Computed values

BiRbKCsF6 (space group R3)
functional: PBEsol+D3(BJ)
formation energy: -2.70 eV atom⁻¹

ZnNi2Y (space group P63/mmc)
functional: LAK
remark: doubtful: it includes the strain energy of another functional's geometry
formation energy: -0.29 eV atom⁻¹

In2Ca2O5 (space group I-42m)
functional: MACE-MPA-0 (machine-learned potential)
formation energy: -2.21 eV atom⁻¹

Sn2AgMgSr (space group I-4m2)
functional: r2SCAN
lattice parameter along the a axis: 4.643 Å
c: 12.31 Å
D_calc: 5.723 g/cc
mean distance to the closest neighbouring atom: 2.988 Å

Au2BaO4 (space group I41/a), -1.2% axial strain in the [001] direction
functional: PBE0
computed bandgap energy: 3.91 eV

AlLiSe2O8 (space group C2/m)
functional: r2SCAN
atomic volume: 11.6 Å^3/atom

AlGaZn2 (space group C2/m)
functional: PBEsol+D3
density of states within about 0.2 eV of the Fermi energy: 0.310 states/eV per atom
Fermi velocity averaged over the Fermi surface: 13.43 10⁵ m/s

AlFeCo2 (space group Fm-3m), -3.6% axial strain in the [001] direction
functional: PBEsol+SOC
magnetic moment: 1.23 μB per atom
expt.: unstrained AlFeCo2 (Fm-3m): saturation moment per atom = 1.38 μB

P2Se5 (space group Fdd2)
functional: PET-OMat-S+D3(BJ) (machine-learned potential)
atomic volume: 32.6 Å^3/atom
expt.: P2Se5 (P21/c): volume = 26.97 Å³/atom (295 K, diffraction)

Fr2AsCl5 (space group I4mm)
functional: r2SCAN
computed minimum direct band gap: 3.677 eV

HgNi2FeN (space group P4/mmm)
functional: HSE12s
remark: doubtful
computed bandgap energy: 0.00 eV

ZnYPO (space group R-3m), sheared by +4.5% between the [1-100] and [11-20] axes
functional: HISS
frequency of the lowest Γ-point optical mode (negative values denote imaginary frequencies): 92.99 1/cm

Zn3BeSe2Te2 (space group Pmm2)
functional: r2SCAN
atomic volume: 24.1 Å^3/atom

zinc-blende MgTe
functional: PBEsol
remark: without LO-TO splitting
top zone-centre optical mode: 238 1/cm
expt.: MgTe (phase not stated): zone-centre TO phonon = 235 cm⁻¹ (300 K, Raman spectroscopy)

RuYSi (space group P4/nmm)
functional: r2SCAN
formation energy: -0.90 eV atom⁻¹

AlBNP (space group Pmc21)
functional: r²SCAN0
computed minimum direct band gap: 2.783 eV